With r²SCAN+U, we obtain for Co2(AsO4)(OH) [Pnnm] a theoretical density of 4.20 g/cm^3 and a ΔE vs. competing phases of -18 meV atom⁻¹.
With r²SCAN+rVV10, we obtain for ordered Cd₀.₅Zn₀.₅Cl₂ [P2/c, no. 13] a net spin moment of 0.00 Bohr magnetons per atom.
Calculations on rhombohedral lithium iron(III) phosphate (element: Li) with r²SCAN+U yield an average binding energy of the Li atoms of 5.32 eV atom⁻¹, an average voltage for full Li extraction of 5.32 V, a ΔV/V_0 on Li insertion (V_0 = volume of the Li-free host) of 2.9 %, an energy above competing phases after complete Li removal of 177 meV atom⁻¹ and a V_avg for complete Li removal of 5.32 V.
Calculations on Yb2O3 [C2/m] with the Hubbard-I limit (on PBEsol, with multiplets scaled to measurement) yield a charge transfer energy Δ_CT from the occupied bands to the 4f shell of 4.2 eV and a rare-earth valence (Hubbard-I) of 3.
With r²SCAN+rVV10, we obtain for AgPd₂Br₅ [Fdd2, no. 43] (non-spin-polarized) an atomic volume of 25.4 Å^3/atom.
Calculations on NbGa4 [Cm] with r²SCAN yield a net spin moment of 0.00 Bohr magnetons per atom.
With PBEsol, we obtain for HgFe2Se2 [I4/mmm] a formation energy from the elements of -0.20 eV atom⁻¹.
In experiments on K3V5O14 (P31m), the volume is 14.72 Å³/atom (100 K, diffraction). Calculations on K₃V₅O₁₄ (potassium pentavanadate) [P31m, no. 157] with r²SCAN+U yield an atomic volume of 14.9 Å^3/atom.